1. tetragonal CdGeBi2 (I-42d, #122): DFT (r2SCAN) (remark: without LO-TO splitting) highest optical phonon frequency at Γ 186 cm⁻¹
2. Sr4Zn (I4/m): DFT (PBEsol) (remark: without LO-TO splitting) highest optical phonon frequency at Γ 112 cm⁻¹
3. tetragonal TiVGe (I4/mmm, #139), uniaxial strain ε = +1% along [100]: MACE-MPA-0 (machine-learned potential) (remark: without LO-TO splitting) highest optical phonon frequency at Γ 272 cm⁻¹
4. orthorhombic Au3Ga2B (Pmm2, #25): DFT (PBEsol) (remark: without LO-TO splitting) highest optical phonon frequency at Γ 403 cm⁻¹
5. HfW2C2 (Immm): SevenNet-l3i5 (machine-learned potential) (remark: without LO-TO splitting) highest optical phonon frequency at Γ 555 cm⁻¹
6. cubic ZnAu2Sn (Fm-3m, #225): vdW-DF-cx (remark: without LO-TO splitting) highest optical phonon frequency at Γ 117 cm⁻¹
7. tetragonal MoAl (P4/nmm, #129): DFT (r2SCAN) (remark: without LO-TO splitting) highest optical phonon frequency at Γ 366 cm⁻¹
8. rhombohedral Ga5N4P (R3m, #160): DFT (r2SCAN) (remark: without LO-TO splitting) highest optical phonon frequency at Γ 676 cm⁻¹
9. orthorhombic SnHf3O8 (Immm, #71): DFT (r2SCAN) (remark: without LO-TO splitting) highest optical phonon frequency at Γ 792 cm⁻¹
10. A15 Nb3Ir: PET-OMAD-S (machine-learned potential) (remark: without LO-TO splitting) highest optical phonon frequency at Γ 274 cm⁻¹
11. tetragonal In4PAs2Sb (P-4m2, #115): DFT (LDA) (remark: without LO-TO splitting) highest optical phonon frequency at Γ 298 cm⁻¹
12. Ti2Sn (I4/mmm), +1.2% shear strain between [001] and [100]: rev-vdW-DF2 (remark: without LO-TO splitting) highest optical phonon frequency at Γ 251 cm⁻¹
13. orthorhombic HfRh (Cmcm, #63): PET-OMat-S (machine-learned potential) (remark: without LO-TO splitting) highest optical phonon frequency at Γ 183 cm⁻¹
14. hexagonal CsIrTe2 (P6_3/mmc, #194): DFT (r2SCAN) (remark: without LO-TO splitting) highest optical phonon frequency at Γ 173 cm⁻¹
15. tetragonal SnCd4Se5 (I-4, #82), (001) plane strained biaxially by +2%: DFT (r2SCAN) (remark: without LO-TO splitting) highest optical phonon frequency at Γ 177 cm⁻¹
16. Pt2Mo-type VNi2 (Immm), -2.4% biaxial strain in the (001) plane: DFT (r2SCAN) (remark: without LO-TO splitting) highest optical phonon frequency at Γ 301 cm⁻¹
17. cubic CuZn3Te4 (P-43m, #215), (110) plane strained biaxially by -2%: DFT (PBEsol) (remark: without LO-TO splitting) highest optical phonon frequency at Γ 197 cm⁻¹
18. rhombohedral BiAlO3 (R3c, #161), (11-20) plane strained biaxially by +1.6%: DFT (r2SCAN) (remark: without LO-TO splitting) highest optical phonon frequency at Γ 731 cm⁻¹
19. MgHgS2 (R3m), at 1 GPa: DFT (PBEsol) (remark: without LO-TO splitting) highest optical phonon frequency at Γ 340 cm⁻¹
20. monoclinic GeSi3C6 (Cm, #8), at 5 GPa: DFT (r2SCAN) (remark: without LO-TO splitting) highest optical phonon frequency at Γ 1081 cm⁻¹
21. trigonal SnPbGe2Te6 (P312, #149), (0001) plane strained biaxially by -0.5%: DFT (LDA) (remark: without LO-TO splitting) highest optical phonon frequency at Γ 269 cm⁻¹
22. tetragonal WMoSn (I4/mmm, #139), (001) plane strained biaxially by +1%: CHGNet 0.3.0 (machine-learned potential) (remark: without LO-TO splitting) highest optical phonon frequency at Γ 176 cm⁻¹
23. cubic MgScNiCu (F-43m, #216): DFT (PBEsol) (remark: without LO-TO splitting) highest optical phonon frequency at Γ 292 cm⁻¹
24. KTl2AlF6 (Fm-3m): DFT (PBEsol) (remark: without LO-TO splitting) highest optical phonon frequency at Γ 572 cm⁻¹
25. tetragonal CsAgH2I4 (I422, #97): DFT (LDA) (remark: without LO-TO splitting) highest optical phonon frequency at Γ 950 cm⁻¹
26. tetragonal KNa2CuO2 (I4/mmm, #139): DFT (PBEsol) (remark: without LO-TO splitting) highest optical phonon frequency at Γ 634 cm⁻¹
27. orthorhombic Mg3HgSe4 (Cmmm, #65): SevenNet-0 (machine-learned potential) (remark: without LO-TO splitting) highest optical phonon frequency at Γ 254 cm⁻¹
28. orthorhombic niobium phosphide (Pnma, #62), with the lattice vectors of WP: hybrid DFT (HSE06) (remark: without LO-TO splitting) highest optical phonon frequency at Γ 465 cm⁻¹; vs experiment: unstrained NbP (I41md): highest zone-centre phonon 391 cm⁻¹ (single crystal, Raman at room temperature)
29. triclinic KSnS3 (P-1, #2), ε_biax = -4.5% in the (001) plane, all other strains zero: DFT (PBEsol) (remark: without LO-TO splitting) highest optical phonon frequency at Γ 473 cm⁻¹
30. trigonal MgHgZnSe3 (P3m1, #156), (11-20) plane strained biaxially by -2%: hybrid DFT (HSE06) (remark: without LO-TO splitting) highest optical phonon frequency at Γ 304 cm⁻¹
31. monoclinic YScO4 (Cm, #8), at 9 GPa: DFT (PBEsol) (remark: without LO-TO splitting) highest optical phonon frequency at Γ 936 cm⁻¹
32. cubic HfFeIrZn (F-43m, #216): DFT (PBEsol) (remark: without LO-TO splitting) highest optical phonon frequency at Γ 202 cm⁻¹